Calculated properties

Crystal	Symmetry	System	Functional	Remark	Result	expt.
Zn2STe	R3m	-1.5% uniaxial strain along [0001], other dimensions held	DFT-LDA	-	calculated band gap 0.37 eV	unstrained ZnS0.5Te0.5 (alloy): band gap = 2.36 eV
cubic gallium(III) phosphide	-	at 8 GPa	DFT-LDA	-	direction-averaged hole mass mh (harmonic mean) 0.224 m0	GaP (F-43m) at ambient pressure: hole mass = 0.6 m_e (weighted average)
trigonal ordered Ga0.5Al0.5N	P3m1	-	DFT (PBEsol)	-	cell volume per atom 10.9 A^3/atom	-
α-gallium	-	strained +1.8% in shear between [010] and [001]	SevenNet-l3i5 (machine-learned potential)	-	strain energy per atom 0.226 meV per atom; shear stress 0.195 GPa	-
α-quartz SiO2	P3121	-	HSE06@PBE	-	calculated band gap 7.67 eV	band gap = 9.0 eV (quartz, approximate)
MoCu	P4/mmm	-	DFT (PBE)	without LO-TO splitting	highest-frequency Γ mode without LO–TO splitting 246 cm^-1	-
GaBP2	P3m1	-	PBE0@PBE	-	calculated Eg (direct) 2.531 eV	-
antifluorite Mg2Ge	Fm-3m	at 3 GPa	PET-OMAD-S (machine-learned potential)	-	G_Hill 38.75 GPa; VRH Young's modulus 95.12 GPa; C11 109.2 GPa; C12 32.58 GPa; C44 39.04 GPa; Hill-averaged Poisson ratio 0.227	Mg2Ge (Fm-3m) at ambient pressure: shear modulus = 46.9 GPa (single crystal, isotropic average of measured single-crystal elastic constants), C11 = 118 GPa (single crystal, 298 K, adiabatic), C12 = 23 GPa, C44 = 46.5 GPa
tetragonal TiCoCu2	P4mm	-	DFT (PBEsol)	-	cell volume per atom 12.1 A^3/atom	-
half-Heusler ScAuSn	-	-	DFT (PBEsol)	-	G_Hill 49.28 GPa; VRH Young's modulus 127.3 GPa; C11 150.6 GPa; C12 77.59 GPa; C44 60.27 GPa; Hill-averaged Poisson ratio 0.292	-
rhombohedral cadmium zirconate (CdZrO3)	R-3	-	DFT (PBEsol)	doubtful	direction-averaged hole mass mh (harmonic mean) 1.671 m0	-
tetragonal NbCo2Al	P4/mmm	-	MACE-MPA-0 (machine-learned potential)	-	C44 87.46 GPa; Hill-averaged Poisson ratio 0.311; polycrystalline longitudinal elastic wave velocity vl 6.483 km/s; isotropic aggregate VS 3.394 km/s; Debye temperature from elastic constants 480.3 K	-